PET-MAD-S 1.6+D3(BJ) (machine-learned potential) predicts that MgO (space group Fm-3m) has a volume of 9.1 Å³/atom. As measured, it has a volume of 9.34 Å³/atom (296 K, diffraction).